First-principles data

| formula | space group | system | functional | remark | top zone-centre optical mode [cm-1] | experiment |
|---|---|---|---|---|---|---|
| V$_{6}$Mo | No. 148 | +1.5% biaxial strain in the (0001) plane | r²SCAN | without LO-TO splitting | 250 | - |
| tungsten trioxide | No. 113 | -1.5% biaxial strain in the (001) plane | PBEsol | doubtful: the cell's symmetry or starting geometry may have kept it from a lower structure; without LO-TO splitting | 1059 | - |
| Ru2Ge3 | P-4c2 | +3% biaxial strain in the (001) plane, other dimensions held | r²SCAN | without LO-TO splitting | 295 | - |
| YBiO$_{4}$ | No. 15 | - | PBEsol | without LO-TO splitting | 615 | - |
| Zn$_{9}$Li | No. 123 | - | r²SCAN | without LO-TO splitting | 327 | - |
| Rb2AuCuSe2 | C2/m | - | r²SCAN | without LO-TO splitting | 309 | - |
| tantalum pentoxide | No. 12 | at 12 GPa | r²SCAN | without LO-TO splitting | 1045 | - |
| NaCdI$_{3}$ | No. 12 | on the lattice of AgCdI3 | rVV10 | without LO-TO splitting | 221 | - |
| SrCa$_{2}$Al | No. 123 | - | HSE06 | without LO-TO splitting | 202 | - |
| D022 VPt3 | I4/mmm | +3% biaxial strain in the (100) plane, other dimensions held | MEAM (force field) | without LO-TO splitting | 252 | - |
| Pb5S3Se2 | R-3m | - | r²SCAN | without LO-TO splitting | 230 | - |
| In$_{2}$Ga$_{3}$N$_{5}$ | No. 44 | - | PET-OMat-S (machine-learned potential) | without LO-TO splitting | 634 | - |
| CdZnGeSe4 | I-4 | -2.4% uniaxial strain along [100] | PBEsol | without LO-TO splitting | 278 | - |
| In2Al3P5 | I-4m2 | - | PET-MAD-S 1.6 (machine-learned potential) | without LO-TO splitting | 452 | - |
| TaW$_{2}$Mo | No. 44 | - | PBEsol | doubtful: differences from other cells or methods may come from unequal k-meshes, smearings or other settings; without LO-TO splitting | 249 | - |
| CdZn4S2Te3 | R3m | -0.8% biaxial strain in the (10-10) plane | Stillinger-Weber (force field) | without LO-TO splitting | 420 | - |
| kesterite CZTS | - | - | r²SCAN | without LO-TO splitting | 344 | highest zone-centre phonon = 352 cm⁻¹ (single crystal, polarised Raman scattering) |
| MgHg$_{4}$STe$_{4}$ | No. 119 | - | r²SCAN | without LO-TO splitting | 270 | - |
| AgGaSSe | No. 12 | on the lattice of InGaSSe | r²SCAN+rVV10 | without LO-TO splitting | 301 | - |
| RbIrF6 | R-3m | - | PBEsol | without LO-TO splitting | 649 | - |
| manganese aluminum | No. 221 | +1.6% biaxial strain in the (110) plane | PBEsol | without LO-TO splitting | 355 | - |
| Cu$_{2}$HgTiSe$_{2}$Te$_{2}$ | No. 42 | - | PET-OMAD-S (machine-learned potential) | without LO-TO splitting | 312 | - |
| MgTlAlSeTe$_{3}$ | No. 1 | - | PBEsol | without LO-TO splitting | 336 | - |
| YTiP$_{2}$ | No. 166 | - | HSE06 | without LO-TO splitting | 359 | - |